Calculated properties

Formula	Symmetry	System	Functional	Remark	Result	measured
CNTaV	No. 25	uniaxial strain ε = +1.5% along [100]	DFT-r2SCAN	-	cell volume per atom 10.1 Å³/atom	-
Hf3N8Si3	No. 166	-	PET-MAD-S 1.6+D3(BJ) (machine-learned potential)	-	wavenumber of the lowest-lying optical phonon at the Brillouin zone centre (negative if imaginary) 122.8 cm⁻¹	-
Cl3Fe2P3Sb2	No. 25	-	rSCAN	-	DOS within ~0.2 eV of EF 0.500 states/eV per atom; spin polarization near the Fermi level -38.68 %; max. atomic spin moment ms 3.245 μB	-
1T-PtSe2	P-3m1	-	vdW-DF-cx	-	DOS within ~0.2 eV of EF 0.232 states/eV per atom; Fermi-surface average of vF 4.112 10⁵ m/s; arithmetic mean of the Voigt and Reuss shear moduli 32.70 GPa; modulus of elasticity (Hill average) 83.03 GPa; C11 168.6 GPa; C12 60.70 GPa	-
ordered GaTe0.5Se0.5	No. 160	-	rVV10	-	E_form -0.42 eV per atom	-
Li2O6SbV	No. 148	-	DFT (LDA)	-	E_form -2.23 eV per atom	-
Zr6NiTe2	P-62m	+3.6% biaxial strain in the (0001) plane	SevenNet-0 (machine-learned potential)	-	cell volume per atom 22.1 Å³/atom	-
SZO (SrZrO3)	No. 160	in the unit cell of SrTiO3	PET-MAD-S 1.6+D3(BJ) (machine-learned potential)	without LO-TO splitting	highest-frequency Γ mode without LO–TO splitting 854 cm⁻¹	-
CoRuSb2Si2	No. 160	ε_biax = +1% in the (0001) plane	DFT-PBEsol	-	perpendicular strain ε⊥ along the (0001) normal -1.440 %	-
B2 TmMg	Pm-3m	-	DFT (LDA)	-	ρ 6.184 g cm⁻³; average nearest-neighbor distance 3.230 Å; unit-cell edge length a 3.730 Å; mean bond length between the Mg site and its 8 nearest neighbours 3.230 Å	a = 3.749 Å (diffraction)
titania (TiO2)	No. 152	uniaxial strain ε = -0.5% along [11-20]	DFT-r2SCAN	-	strain energy 0.080 meV atom⁻¹; applied uniaxial stress (σ > 0 for tension) -0.249 GPa	-
palladium antimonide (PdSb)	No. 216	-	LAK	-	cell volume per atom 28.6 Å³/atom	PdSb (P63/mmc): volume 20.10 Å³/atom (diffraction)
Pb2P2S7	C2	-1% uniaxial strain along [001]	DFT-PBEsol	-	unit-cell edge length a 11.82 Å; lattice constant b 6.158 Å; cell length c 7.525 Å; ρ 4.427 g cm⁻³; average nearest-neighbor distance 2.187 Å; shortest center-to-vertex distance in the P coordination polyhedron 1.997 Å	-
mercury(II) arsenide (Hg3As2)	No. 224	-	PET-MAD-S 1.6 (machine-learned potential)	-	cell volume per atom 27.2 Å³/atom	-
Al3GaO8Zn2	No. 8	-	DFT (LDA)	-	computed VBM–CBM gap 2.40 eV	-
KMnO4S	No. 62	-	PBE+U	-	unit-cell edge length a 10.17 Å; lattice constant b 5.040 Å; cell length c 9.335 Å	-